{"compound": "FeCs2BrF6", "space_group": "I4/mmm", "system": "spins alternating (101) planes", "method": "DFT (PBEsol)", "remark": "doubtful: the cells may differ in a second way, such as a distortion that only some of them made, so their differences needn't come from the stated change", "mean atomic volume [Å³ per atom]": 19.5}
{"compound": "Ge2Sn4Se5Te", "space_group": "P3m1", "method": "DFT (PBEsol)", "formation enthalpy [eV per atom]": -0.34}
{"compound": "strontium bismuth oxide SrBi2O4", "space_group": "C2/m", "system": "at 3 GPa", "method": "HSE06+D3(BJ)", "calculated smallest direct gap [eV]": 3.675}
{"compound": "KNaCu2C4", "space_group": "P4/mmm", "method": "HSE06 hybrid DFT", "calculated smallest direct gap [eV]": 2.718, "median of the optical transition energies [eV]": 5.718}
{"compound": "FeTe", "space_group": "P63/mmc", "method": "PET-OMat-S (machine-learned potential)", "mean atomic volume [Å³ per atom]": 19.1, "lab value": "volume = 17.67 Å³/atom (diffraction)"}
{"compound": "tantalum arsenide", "space_group": "Fm-3m", "method": "optB88-vdW", "DOS within ~0.2 eV of E_F [states/eV per atom]": 0.823, "average v_F [10⁵ m/s]": 6.058, "Hill shear modulus [GPa]": 46.63, "VRH Young's modulus [GPa]": 126.8, "elastic tensor component C11 [GPa]": 348.6, "elastic tensor component C12 [GPa]": 51.55}
{"compound": "Pt5Ni3", "space_group": "P4/mmm", "system": "no spin", "method": "DFT (PBEsol)", "length of lattice vector a [angstrom]": 2.713, "c-axis lattice parameter [angstrom]": 14.46, "crystal density [g/cm3]": 17.97, "average nearest-neighbor distance ⟨d_NN⟩ [angstrom]": 2.584}
{"compound": "Cs2Ca2AsSb", "space_group": "P4mm", "method": "PBEsol+D3(BJ)+U+SOC", "remark": "doubtful", "direction-averaged hole mass m_h (harmonic mean) [m0]": 1.371}
{"compound": "In2Ni2Rh4BC", "space_group": "I4/mmm", "method": "vdW-DF-C09", "remark": "doubtful: it includes the strain energy of another functional's geometry", "formation enthalpy [eV per atom]": -0.24}
{"compound": "Sc2Ga2Se3Te3", "space_group": "P2/m", "method": "r2SCAN+D3(BJ)", "formation enthalpy [eV per atom]": -1.04}
{"compound": "barium gold bismuth phosphide Ba4Au2BiP", "space_group": "Pmmm", "system": "+2.25% shear strain between [001] and [010]", "method": "r2SCAN meta-GGA", "strain energy [meV per atom]": 0.854, "shear stress [GPa]": 0.374}
{"compound": "C2ZnN2", "space_group": "I-42d", "system": "at 4 GPa", "method": "rVV10", "mean atomic volume [Å³ per atom]": 14.8}